DFT results

compound, symmetry, case, method, volume [Å³ per atom], experimental value
hexagonal ErAgPb, "P-62m, no. 189", -, MACE-MPA-0 (machine-learned potential), 24.4, -
W3C2, Cmcm, -, r2SCAN, 11.4, -
trigonal InTe2, "P-3m1, no. 164", -, rVV10, 31.9, -
trigonal ZnMnF6, "P312, no. 149", -, MACE-MPA-0 (machine-learned potential), 12.1, -
rhombohedral Ni3ZnO7, "R-3, no. 148", ε_biax = +2% in the (0001) plane, r2SCAN, 10.2, -
C2H2N4O12, P21/c, +1.2% biaxial strain in the (010) plane, PET-OMat-S+D3(BJ) (machine-learned potential), 12.2, "unstrained C2H2N4O12 (P21/c): volume = 11.43 Å³/atom (173 K, diffraction)"
orthorhombic PbHg4S3Se2, "Imm2, no. 44", -, PET-MAD-S 1.6 (machine-learned potential), 29.3, -
orthorhombic B4BiAsSb2, "Amm2, no. 38", ε_biax = -0.8% in the (001) plane, r2SCAN, 17.4, -
trigonal Ta2MoSe2Te4, "P3m1, no. 156", -, r2SCAN+rVV10, 25.9, -
orthorhombic Y3Ir, "Cmcm, no. 63", -, r2SCAN, 27.2, -
MgZnSn2P4O16, C2/m, -, r2SCAN, 11.4, -
C11H12FIN4O3, P1, at 2 GPa, MACE-MPA-0+D3(BJ) (machine-learned potential), 9.6, "C11H12FIN4O3 (P1) at ambient pressure: volume = 10.30 Å³/atom (293 K, diffraction)"
Ag2SbInTe4, C2, -, PET-OMat-S (machine-learned potential), 36.7, -
Co3Ni2Si5, C2/m, -, PBEsol, 10.6, -
cubic Co7Sn, "Fm-3m, no. 225", +1.6% uniaxial strain parallel to [110], MACE-MPA-0 (machine-learned potential), 12.1, -
hexagonal Ni5Cu, "P-6m2, no. 187", -, r2SCAN, 10.7, -